Compound & Symmetry & Case & Theory & Remark & 300 K lattice-scattering resistivity in the basal plane [micro-ohm cm] & Phonon-induced electrical resistivity in the c direction at 300 K [micro-ohm cm] & Total EPC strength λ & Electron mean free path at 300 K [nm] & lab value \\
\hline
LaCu₂Ag₃ & #191 & - & DFT (r2SCAN) & doubtful & 46.03 & 17.51 & 0.549 & 4.351 & - \\
Ni2GaSb & P-6m2 & on the lattice of Ni2SnSb & DFT (r2SCAN) & - & 8.787 & 24.15 & 0.393 & 8.533 & - \\
ruthenium aluminide (RuAl) & #123 & - & DFT (r2SCAN) & - & 6.795 & 6.797 & 0.382 & 8.867 & RuAl (Pm-3m): resistivity = 14.3 μΩ cm (polycrystal, 300 K, van der Pauw) \\
PtB & P-3m1 & - & DFT (PBEsol) & - & 9.715 & 26.02 & 0.103 & 32.09 & - \\
TiRh₄Zn₂Al & #123 & - & DFT (r2SCAN) & - & 7.029 & 5.714 & 0.094 & 33.66 & - \\
Mg₄Rh₃Cu & #166 & - & DFT (r2SCAN) & - & 7.717 & 8.106 & 0.168 & 19.27 & - \\
ScPt₆Cu & #123 & - & DFT (r2SCAN) & - & 15.71 & 18.99 & 0.436 & 5.503 & - \\
Sc2SeS & R-3m & - & DFT (r2SCAN) & - & 37.99 & 99.40 & 0.509 & 3.821 & - \\
AuPd₂In & #123 & - & DFT (r2SCAN) & - & 12.28 & 7.863 & 0.142 & 24.50 & - \\
Ta2TiWC2 & P3m1 & - & DFT (r2SCAN) & doubtful & 38.46 & 74.92 & 0.156 & 12.19 & - \\
VNb₂Mo₅ & #139 & - & DFT (r2SCAN) & - & 5.066 & 5.009 & 0.270 & 16.20 & - \\
HfTiCu₄In₂ & #123 & - & DFT (r2SCAN) & - & 17.61 & 16.47 & 0.291 & 7.754 & - \\
Ti₄C₂GeZn & #187 & - & DFT (r2SCAN) & - & 17.62 & 138.3 & 0.335 & 8.010 & - \\
SrNi₂Al₉ & #191 & - & DFT (r2SCAN) & - & 24.24 & 14.83 & 0.333 & 10.58 & - \\
NiAl₂ & #189 & in the unit cell of IrAl₂ & DFT (r2SCAN) & - & 22.46 & 25.67 & 0.505 & 7.561 & - \\
Ag₂ZnIn & #160 & - & DFT (r2SCAN) & - & 8.452 & 10.88 & 0.467 & 11.96 & - \\
NbNi3 & P63/mmc & - & DFT (r2SCAN) & - & 25.45 & 33.57 & 0.323 & 7.943 & - \\
Ta2MoGa & P4/mmm & - & DFT (r2SCAN) & - & 25.14 & 35.44 & 0.456 & 5.051 & - \\
NbVInC & P-3m1 & - & DFT (r2SCAN) & - & 41.64 & 146.5 & 0.567 & 3.206 & - \\
ScW₂Al₄ & #139 & - & DFT (r2SCAN) & - & 15.43 & 30.27 & 0.255 & 9.360 & - \\
TiVMo₆ & #123 & - & DFT (r2SCAN) & - & 6.090 & 5.963 & 0.286 & 13.66 & - \\
Sc3Ru2Zn & P4/mmm & - & DFT (r2SCAN) & - & 11.29 & 12.26 & 0.352 & 9.286 & - \\
CuInSn & #166 & - & DFT (r2SCAN) & - & 8.616 & 8.088 & 0.400 & 13.79 & - \\
Zr₂GaC & #194 & - & DFT (r2SCAN) & doubtful & 21.01 & 116.2 & 0.395 & 7.214 & - \\
Nb2PtAl3 & P63/mmc & - & DFT (r2SCAN) & - & 31.22 & 9.083 & 0.130 & 16.94 & - \\
ScTiRh & P-62m & - & DFT (PBEsol) & doubtful & 223.9 & 87.97 & 1.039 & 1.088 & - \\
PtAg₃ & #194 & - & DFT (r2SCAN) & - & 3.178 & 2.354 & 0.110 & 42.25 & - \\
Hf₄NiGa & #97 & - & DFT (r2SCAN) & - & 190.1 & 49.28 & 0.871 & 1.796 & - \\
Y₃ScIr₄ & #123 & - & DFT (r2SCAN) & doubtful & 3.652 & 2.311 & 0.079 & 55.55 & - \\
Hf₄AgCu & #123 & - & DFT (r2SCAN) & - & 34.75 & 59.63 & 0.386 & 6.653 & - \\
SrMg3Cd2 & P6/mmm & - & DFT (r2SCAN) & - & 17.21 & 14.21 & 0.372 & 9.942 & - \\
PtZn₂Si & #194 & - & DFT (r2SCAN) & - & 14.94 & 56.48 & 0.443 & 10.55 & - \\